Formula & Space group & Case & Functional & Remark & Result & measured \\
\hline
GaCuNiSr & R3m & - & BEEF-vdW & - & N(E) within ~0.2 eV of E$_{F}$ 0.547 states/eV per atom; mean magnitude of the group velocity on the Fermi surface 5.599 10⁵ m/s & - \\
GaTa$_{2}$C MAX phase & - & biaxially strained by +2.4% in the (0001) plane & HSE06 & - & N(E) within ~0.2 eV of E$_{F}$ 0.326 states/eV per atom; strain energy 14.12 meV atom⁻¹; average in-plane stress (tensile positive) 6.360 GPa & - \\
Cu$_{7}$Te & Fm$\bar{3}$m & - & optB88-vdW & - & N(E) within ~0.2 eV of E$_{F}$ 0.388 states/eV per atom & - \\
AgPtMg$_{2}$ & P4/mmm & - & optB88-vdW & - & N(E) within ~0.2 eV of E$_{F}$ 0.362 states/eV per atom; mean magnitude of the group velocity on the Fermi surface 7.807 10⁵ m/s & - \\
AuHf$_{4}$N$_{2}$S & P$\bar{6}$m2 & - & r²SCAN & - & N(E) within ~0.2 eV of E$_{F}$ 0.329 states/eV per atom & - \\
WSi & P4/nmm & - & LDA & - & N(E) within ~0.2 eV of E$_{F}$ 0.242 states/eV per atom; mean magnitude of the group velocity on the Fermi surface 4.745 10⁵ m/s & - \\
Rh$_{4}$ZrMg$_{3}$ & P4/mmm & - & HSE06 & - & N(E) within ~0.2 eV of E$_{F}$ 0.289 states/eV per atom & - \\
AlHf$_{4}$C$_{2}$Te & P$\bar{6}$m2 & - & LAK & - & N(E) within ~0.2 eV of E$_{F}$ 0.193 states/eV per atom & - \\
CuCdBa$_{2}$ & R3m & - & PBEsol & - & N(E) within ~0.2 eV of E$_{F}$ 0.866 states/eV per atom; mean magnitude of the group velocity on the Fermi surface 3.785 10⁵ m/s; G$_{VRH}$ 5.16 GPa; Young's modulus (Voigt–Reuss–Hill average) 13.90 GPa; elastic stiffness constant C$_{11}$ 30.77 GPa; elastic stiffness constant C$_{12}$ 20.90 GPa & - \\
RuMoTaW & P4mm & in the TiTaMoRu lattice & MS0 & - & N(E) within ~0.2 eV of E$_{F}$ 0.584 states/eV per atom; mean magnitude of the group velocity on the Fermi surface 4.063 10⁵ m/s & - \\
Al$_{2}$In$_{2}$N$_{3}$P & Pmm2 & - & LDA & - & N(E) within ~0.2 eV of E$_{F}$ 0.016 states/eV per atom & - \\
AgLaMgY & F$\bar{4}$3m & - & WC & - & N(E) within ~0.2 eV of E$_{F}$ 1.270 states/eV per atom; mean magnitude of the group velocity on the Fermi surface 2.435 10⁵ m/s & - \\
PtNiNb & C2/c & - & PBEsol & - & N(E) within ~0.2 eV of E$_{F}$ 0.698 states/eV per atom & - \\
ruthenium monoboride (RuB) & P6$_{3}$/mmc & - & r2SCAN+rVV10 & - & N(E) within ~0.2 eV of E$_{F}$ 0.730 states/eV per atom; mean magnitude of the group velocity on the Fermi surface 4.069 10⁵ m/s & - \\
WOF3 & Cmcm & +2.4% biaxial strain in the (100) plane, other dimensions held & HSE06 & - & N(E) within ~0.2 eV of E$_{F}$ 0.433 states/eV per atom & - \\
Sn$_{2}$Ag & Fm$\bar{3}$m & biaxially strained by -1.6% in the (111) plane & r2SCAN+SOC & - & N(E) within ~0.2 eV of E$_{F}$ 0.430 states/eV per atom; average in-plane stress (tensile positive) 1.132 GPa & - \\
NiCo$_{2}$Ru$_{2}$ & P2/m & biaxially strained by -2% in the (001) plane & HSE06 & - & N(E) within ~0.2 eV of E$_{F}$ 0.421 states/eV per atom; near-E$_{F}$ spin polarization 0.27 %; largest atomic spin magnetic moment 2.261 μB & - \\
GaLa$_{4}$PS$_{2}$ & P2/m & - & LDA & - & N(E) within ~0.2 eV of E$_{F}$ 0.391 states/eV per atom & - \\
rutile-type ruthenium oxide & - & - & WC & - & N(E) within ~0.2 eV of E$_{F}$ 0.589 states/eV per atom & - \\
Hf3TaCN3 & Immm & - & r2SCAN+SOC & - & N(E) within ~0.2 eV of E$_{F}$ 0.274 states/eV per atom & - \\
Cu$_{2}$SiTe$_{3}$ & Imm2 & - & r²SCAN & - & N(E) within ~0.2 eV of E$_{F}$ 0.119 states/eV per atom & - \\
Sr2Ru4Si2AsP & Amm2 & -3% uniaxial strain along [010], other dimensions held & optB88-vdW & - & N(E) within ~0.2 eV of E$_{F}$ 0.456 states/eV per atom & - \\
Fe5Ni & P4/mmm & -3% uniaxial strain along [001] & HSE06 & not the ground state & N(E) within ~0.2 eV of E$_{F}$ 0.371 states/eV per atom; near-E$_{F}$ spin polarization -41.82 %; largest atomic spin magnetic moment 3.277 μB; strain energy 0.795 meV atom⁻¹; applied uniaxial stress (σ > 0 for tension) -0.568 GPa & - \\
InCu$_{2}$Rh & P4/mmm & - & PBEsol & - & N(E) within ~0.2 eV of E$_{F}$ 0.250 states/eV per atom; mean magnitude of the group velocity on the Fermi surface 6.562 10⁵ m/s; G$_{VRH}$ 71.00 GPa; Young's modulus (Voigt–Reuss–Hill average) 186.3 GPa; elastic stiffness constant C$_{11}$ 235.8 GPa; elastic stiffness constant C$_{12}$ 152.7 GPa & - \\
Cu$_{3}$Ca$_{2}$ & P$\bar{3}$m1 & - & r2SCAN+SOC & - & N(E) within ~0.2 eV of E$_{F}$ 0.513 states/eV per atom & - \\
In$_{2}$SbSe & P4/mmm & - & PBEsol & - & N(E) within ~0.2 eV of E$_{F}$ 0.329 states/eV per atom; G$_{VRH}$ 27.93 GPa; Young's modulus (Voigt–Reuss–Hill average) 72.41 GPa; elastic stiffness constant C$_{11}$ 86.45 GPa; elastic stiffness constant C$_{12}$ 61.14 GPa; elastic stiffness constant C$_{13}$ 26.97 GPa & - \\
InAg$_{6}$ & C2/m & in the Ag$_{6}$Al lattice & rev-vdW-DF2 & - & N(E) within ~0.2 eV of E$_{F}$ 0.275 states/eV per atom & - \\
W3VCN & Imm2 & +1.5% biaxial strain in the (010) plane & r2SCAN+rVV10 & - & N(E) within ~0.2 eV of E$_{F}$ 0.387 states/eV per atom & - \\
Lu$_{2}$SiSe & R$\bar{3}$m & - & optB88-vdW & - & N(E) within ~0.2 eV of E$_{F}$ 0.208 states/eV per atom; mean magnitude of the group velocity on the Fermi surface 5.171 10⁵ m/s & - \\
Y$_{2}$SrP & R$\bar{3}$m & in the CaY$_{2}$P lattice & HSE06 & - & N(E) within ~0.2 eV of E$_{F}$ 0.820 states/eV per atom; mean magnitude of the group velocity on the Fermi surface 2.828 10⁵ m/s & - \\
Al$_{2}$InSbAs$_{2}$ & Immm & - & HSE06 & - & N(E) within ~0.2 eV of E$_{F}$ 0.346 states/eV per atom & - \\
rock-salt zirconium mononitride & - & -3% strain applied along the [111] axis & r²SCAN & - & N(E) within ~0.2 eV of E$_{F}$ 0.311 states/eV per atom; mean magnitude of the group velocity on the Fermi surface 10.45 10⁵ m/s; isotropically averaged Drude plasma energy 8.839 eV; intraband plasma frequency ω$_{p}$ (E ∥ ab) 8.818 eV; c-axis unscreened plasma energy 8.883 eV; directionally averaged resistivity–mean free path product 6.875 10⁻¹⁶ Ω m² & ZrN (Fm-3m): plasma energy 8.08 eV (film, Drude-Lorentz fit to a published dielectric function), plasma energy 7.35 eV (film, 295 K, Drude-Lorentz fit to published optical spectra), plasma energy 7.66 eV (film, 295 K, Drude-Lorentz fit to published optical spectra) \\